First-principles data

dimanganese boride (I4/mcm, No. 140); AM05; DOS within ~0.4 eV of E<sub>F</sub>: 0.952 states/eV per atom
intermetallic MgHfIrGa (F-43m, No. 216); DFT-PBEsol; calculated bandgap energy: 1.06 eV
Ba2TiSnO6 (Fm-3m), at 6 GPa; DFT (r2SCAN) (remark: without LO-TO splitting); ω<sub>max</sub>(Γ): 798 cm⁻¹
lonsdaleite elemental silicon, (11-20) biaxial strain, ε = +2%; DFT-PBEsol; atomic volume: 20.7 Å3/atom; vs experiment: unstrained Si (Fd-3m): volume = 20.02 Å³/atom (diffraction)
intermetallic CaIrSn (P4/nmm, No. 129), (001) biaxial strain, ε = +3%; hybrid DFT (HSE06); calculated bandgap energy: 0.00 eV
calcium aluminum silicide (CaAlSi) (I4<sub>1</sub>md, No. 109); SevenNet-l3i5 (machine-learned potential); ΔE<sub>f</sub>: -0.39 eV atom⁻¹
magnesium dioxide (Cmcm, No. 63); r2SCAN0; calculated E<sub>g</sub>^dir: 6.259 eV; vs experiment: MgO2 (Pa-3): optical gap = 4.41 eV (nanostructure, UV-Vis absorption)
indium aluminum nitride (InAl<sub>2</sub>N<sub>3</sub>) (I-4m2, No. 119), uniaxial strain ε = -1.5% along [110]; DFT (r2SCAN); average strain perpendicular to the loading direction: 0.549 %
intermetallic MgPd<sub>3</sub>Cu<sub>2</sub> (P-3m1, No. 164); PET-OMat-S (machine-learned potential); elastic constant C<sub>44</sub>: 39.98 GPa; Poisson's ratio (Hill): 0.343; longitudinal wave velocity of the polycrystalline aggregate: 4.582 km s⁻¹; speed of sound (shear waves, polycrystal): 2.243 km s⁻¹; θ<sub>D</sub>^el: 309.3 K
niobium sulfide (Nb<sub>2</sub>S<sub>5</sub>) (C2/m, No. 12); DFT (r2SCAN) (remark: doubtful: it relaxed to a cell whose proportions differ from the given one's by over 8%); lowest Γ-point phonon frequency excluding acoustic modes (imaginary reported as negative): 42.26 cm⁻¹
HfZr2GeO8 (C2/m); OFR2; atomic volume: 11.8 Å3/atom
GaSb<sub>3</sub>Se<sub>4</sub>Te<sub>2</sub> (R3m, No. 160); rVV10 (remark: without LO-TO splitting); ω<sub>max</sub>(Γ): 185 cm⁻¹
Cs2AgRhCl6 (P-3m1); optB88-vdW; arithmetic mean of the Voigt and Reuss shear moduli: 6.29 GPa; VRH Young's modulus: 16.61 GPa; elastic constant C<sub>11</sub>: 34.90 GPa; elastic constant C<sub>12</sub>: 11.37 GPa; elastic constant C<sub>13</sub>: 4.74 GPa
titanium niobium silicide (TiNbSi<sub>2</sub>) (Pmc2<sub>1</sub>, No. 26); hybrid DFT (HSE06); DOS within ~0.2 eV of E<sub>F</sub>: 0.425 states/eV per atom
Cd<sub>2</sub>PbSTe<sub>2</sub> (P3m1, No. 156); MS-PBEl; ΔE<sub>f</sub>: -0.36 eV atom⁻¹
NaAgHgGeSSe<sub>3</sub> (P1, No. 1); PET-OMat-S (machine-learned potential) (remark: without LO-TO splitting); ω<sub>max</sub>(Γ): 339 cm⁻¹